Simulation summary

With LDA, we obtain for Si_C in Hf2CN [R3m] (on 1 of 7 sublattice sites) (remark: doubtful: it includes the strain energy of another functional's geometry) a ΔE_sub of 2.01 eV. With HISS, we obtain for Ge_Si (5-fold site) in Mg5Si3 [Fmmm] (on 1 of 12 sublattice sites) a mean density of states in a window of roughly ±0.4 eV centred on E_F of 0.216 states/eV per atom. With r²SCAN, we obtain for a neutral Ti vacancy in TiRuFeGe [F-43m] (32-atom cell) (remark: doubtful) a net magnetic moment of the simulation cell (spin only) of 4.094 Bohr magnetons and a largest atomic spin magnetic moment of 2.039 Bohr magnetons. With r²SCAN, we obtain for Ag2Cr2SiS6 [C2/m] (remark: not the ground state) an E_f of -0.73 eV/atom. With PBEsol+D3(BJ), we obtain for a (100)-oriented RbSrCl2Br surface [P4/mbm] (11.4 Å thick film) an electron affinity χ of 2.34 eV. Calculations on neutral Li_i in trigonal tellurium [P3121] (supercell of 27 atoms) with GGA-PBEsol yield a largest atomic shift in the host crystal of 0.207 Å. Calculations on the (11-20) surface of SnGe4SSe4 [R3m] (3.9 Å film) with HSE yield a surface formation energy of 0.14 J/m2. With vdW-DF, we obtain for a (001) surface slab of NbIr (around 10 Å in thickness) a work function of 3.74 eV. Calculations on HfNi6Ga6 [C2/m] with r²SCAN yield a lattice parameter a of 9.453 Å, a lattice constant b of 8.475 Å and a length of lattice vector c of 4.926 Å. Calculations on Na4MgSiGeSe6 [P1] with GGA-PBEsol yield an atomic volume of 23.6 Å^3/atom. With GGA-PBEsol, we obtain for TiNbCo2Si2 [Cm] a mean density of states in a window of roughly ±0.4 eV centred on E_F of 0.617 states/eV per atom and an excess enthalpy over a mechanical mixture of R-3m NbCoSi and R-3m TiCoSi of -5.147 meV per atom. Calculations on SrRu2GeAs [I4mm] with BLYP yield a mean density of states in a window of roughly ±0.4 eV centred on E_F of 0.490 states/eV per atom. With r²SCAN, we obtain for Sb_Mo in wolframite-type magnesium molybdate [P2/c] (on 1 of 4 sublattice sites) a computed largest energy gap near the Fermi level of 2.589 eV and a computed electronic gap between occupied and empty levels of 0.000 eV. Experiment gives undoped MgMoO4 (C2/m) a band gap of 4.97 eV (single crystal, optical absorption edge). With N12, we obtain for a (110)-oriented HfMoO4 surface [I41/amd] (7.0 Å thick film) a largest atomic spin magnetic moment of 1.666 Bohr magnetons. Calculations on a (100)-oriented LuAu4 surface [I4/m] (9.9 Å thick film) with BEEF-vdW (remark: doubtful: it includes the strain energy of another functional's geometry) yield a surface formation energy of 1.21 J/m2. Calculations on Ti4MnRh3 [P4/mmm] with r2SCAN+rVV10 yield an atomic volume of 14.1 Å^3/atom.